Computed values

Mo10RuFe4 (space group Amm2) by PBE → a-axis lattice constant 4.902 Å, cell length b 13.25 Å, unit-cell edge length c 13.25 Å
copper sulfide (Cu₂S) (space group No. 224), -1.5% isotropic strain within the (001) plane by B3PW91 → calculated electronic band gap 2.64 eV [experiment: unstrained Cu2S (chalcocite, orthorhombic): band gap = 1.2 eV (direct)]
HfSSe (space group No. 156), P3m1-type order, 25% pairs of dissimilar atoms by MACE-MPA-0+D3(BJ) (machine-learned potential) → formation energy from the elements -1.54 eV atom⁻¹
neodymium palladium silicide (NdPd₂Si₂) (space group No. 139) by PBEsol → DOS near EF (about ±0.2 eV) 1.419 states/eV per atom, spin polarization ratio near the Fermi energy 53.77 %, maximum local spin moment 2.986 μB
NbMoS₃Se (space group No. 156) by LDA (remark: doubtful: it includes the strain energy of another functional's geometry) → formation energy from the elements -1.05 eV atom⁻¹
indium gallium aluminum nitride (In₂GaAl₃N₆) (space group No. 8), (001) in-plane biaxial strain of -3.6%, no out-of-plane cell relaxation by PBE0@PBE → calculated minimum vertical band gap 3.656 eV
strontium ruthenium tin oxide (Sr₂RuSnO₆) (space group No. 87), uniaxially strained by -1.2% along [100] by PBE (remark: not the ground state) → volume 13.1 Å^3/atom
hafnium tantalum carbide (HfTa₂C₃) (space group No. 139) by r2SCAN (remark: doubtful: it includes the strain energy of another functional's geometry) → formation energy from the elements -0.88 eV atom⁻¹
Sr₂GaSbO₆ (space group No. 124) by vdW-DF-cx → calculated electronic band gap 1.07 eV [experiment: Sr2GaSbO6 (B-site ordered tetragonal double perovskite, I4/m): band gap = 3.83 eV (powder, 300 K, diffuse reflectance)]
TlCl (space group Fm-3m), +2.25% uniaxial strain along [001] by PBE → wavenumber of the lowest-lying optical phonon at the Brillouin zone centre (negative if imaginary) 43.26 cm⁻¹, mean clamped-ion dielectric constant 3.989 [experiment: unstrained TlCl (CsCl type, Pm-3m): electronic permittivity = 5.1 (infrared reflectivity oscillator fit)]
CoPb2TeO6 (space group Fm-3m), +1% biaxial strain in the (001) plane by PBE (remark: not the ground state) → magnetic moment 0.30 μ_B/atom
strontium tin oxide (SrSnO₃) (space group No. 74), -1.5% isotropic strain within the (001) plane by PBE → maximum first-shell bond length around tin 2.075 Å, εzz (z normal to the (001) plane) 0.986 %
CdZnSi₂O₆ (space group No. 146), +4.5% isotropic strain within the (0001) plane by GW (G0W0 from PBE) → calculated minimum vertical band gap 4.385 eV
barium zirconium aluminum germanide (BaZrAl₄Ge₄) (space group No. 10), -1.5% isotropic strain within the (001) plane by PBE → DOS near EF (about ±0.2 eV) 0.398 states/eV per atom, ⟨σ∥⟩ (tension positive) -1.307 GPa
CsCl-type TlBr (space group Pm-3m), on the lattice of TlCl by B3PW91 → calculated minimum vertical band gap 2.715 eV [experiment: unstrained TlBr (CsCl structure, Pm-3m): smallest direct gap = 3.02 eV (4.2 K, X6+ to X6-)]
In2SeS (space group Pmn21) by HSE06@PBE → calculated minimum vertical band gap 2.158 eV
rocksalt CaTe (space group No. 225) by r2SCAN → calculated minimum vertical band gap 3.060 eV
α-BeCl2 (space group Ibam) by PBEsol → conduction-band effective mass 0.66 m0
CdHgS2 (space group P-4m2), +2.25% shear strain between [110] and [001] by PBE+D3(BJ) → wavenumber of the lowest-lying optical phonon at the Brillouin zone centre (negative if imaginary) 30.36 cm⁻¹
Ge3N4 (space group I-43d) by LDA → calculated minimum vertical band gap 1.981 eV
Cu3TaTe4 (space group P-43m) by PBE → Voigt-Reuss-Hill Poisson ratio ν_VRH 0.222, polycrystalline longitudinal sound velocity 2.875 km s⁻¹, aggregate shear-wave velocity VS 1.718 km s⁻¹, Debye characteristic temperature from elastic data 188.4 K
Hf2SnGeO8 (space group Cmmm) by PBEsol → direction-averaged hole mass mh (harmonic mean) 1.721 m0, GH 106.1 GPa, modulus of elasticity (Hill average) 273.7 GPa, Voigt-Reuss-Hill Poisson ratio ν_VRH 0.290, polycrystalline longitudinal sound velocity 6.661 km s⁻¹
Ca₂Fe₂GeO₇ (space group No. 113) by PBE+U → magnetic moment 0.00 μ_B/atom
titanium nickel silicide (Ti₃NiSi₄) (space group No. 6), uniaxially strained by +1% along [010] by LDA → a-axis lattice constant 4.908 Å, cell length b 3.856 Å, unit-cell edge length c 5.857 Å, theoretical density 4.841 g/cm3, average nearest-neighbor distance 2.413 Å, shortest Ni nearest-neighbour distance 2.261 Å